{"formula": "Ac2MnO4", "sg": "I4/mmm", "case": "double counting: following, kelvin: 600", "xc": "PBEsol+DMFT at 600 K, paramagnetic", "theoretical energy gap of the paramagnetic state from dynamical mean-field theory [eV]": 1.9, "largest long-lived local moment of the paramagnet along a single axis from dynamical mean-field theory [Bohr magnetons]": 4.8, "max. local √⟨m_z²⟩ (DMFT) [Bohr magnetons]": 4.80}
{"formula": "rhombohedral MgCu₂Be₃", "sg": "R3m, No. 160", "xc": "r2SCAN", "ΔHf [eV/atom]": -0.1}
{"formula": "trigonal KNi₂F₆", "sg": "P-31m, No. 162", "xc": "r2SCAN+rVV10", "ΔHf [eV/atom]": -2.3}
{"formula": "K2MnI4", "sg": "P21/m", "xc": "r2SCAN+rVV10", "volume per atom [Å^3/atom]": 41}
{"formula": "tetragonal CaCu₂O₂", "sg": "I4₁/amd, No. 141", "xc": "r2SCAN+rVV10", "magnetic moment [Bohr magnetons per atom]": 0.0}
{"formula": "monoclinic strontium tetraborate", "sg": "C2, No. 5", "xc": "r2SCAN", "rigidity modulus [GPa]": 131, "modulus of elasticity in tension [GPa]": 313}
{"formula": "HfOS", "sg": "P63mc", "xc": "HSE06", "theoretical bandgap [eV]": 3.0}
{"formula": "triclinic PbZr₅Te₃Se", "sg": "P1, No. 1", "case": "treated as non-magnetic", "xc": "r2SCAN", "theoretical density [g/cc]": 7.84, "E_coh per atom [eV/atom]": 4.94, "total density of states (TDOS) at EF [per eV per atom]": 0.817}
{"formula": "tetragonal Ba₂Fe₂OSe₂F₂", "sg": "I4/mmm, No. 139", "xc": "r2SCAN", "theoretical smallest valence-to-conduction band separation at the same k-point [eV]": 0.84}
{"formula": "trigonal LiSrAgTe₂", "sg": "P3m1, No. 156", "xc": "r2SCAN+rVV10", "electron Fröhlich coupling constant α": 0.64, "large-polaron binding energy Ep (electrons) [meV]": 15.0, "Fröhlich αh": 1.01, "hole Fröhlich polaron binding energy E_pol [meV]": 23.7, "total (electronic + ionic) dielectric constant used for polaron modeling": 10.5, "average LO phonon energy [meV]": 23}
{"formula": "orthorhombic TiSnO₃", "sg": "Pnma, No. 62", "xc": "PBE", "volume per atom [Å^3/atom]": 14}
{"formula": "hexagonal CaYCo₁₀", "sg": "P6/mmm, No. 191", "xc": "r2SCAN", "maximum on-site magnetic moment [Bohr magnetons]": 1.96, "saturation magnetization [T]": 1.16, "absolute spin polarisation at the Fermi level [%]": 71}
{"formula": "orthorhombic zinc arsenide", "sg": "Aea2, No. 41", "xc": "HSE06 with spin-orbit coupling", "theoretical bandgap [eV]": 0.4, "experiment": "Zn3As2 (I41/acd): band gap 1.0 eV"}
{"formula": "orthorhombic mercury(II) bromide iodide", "sg": "Pna2₁, No. 33", "xc": "r2SCAN+rVV10", "theoretical density [g/cc]": 6.15, "E_coh per atom [eV/atom]": 1.64}
{"formula": "hexagonal sodium phosphide", "xc": "r2SCAN", "magnetic moment [Bohr magnetons per atom]": 0.0}
{"formula": "arsenopyrite-type FeAsSe", "xc": "PBEsol", "magnetic moment [Bohr magnetons per atom]": 0.0}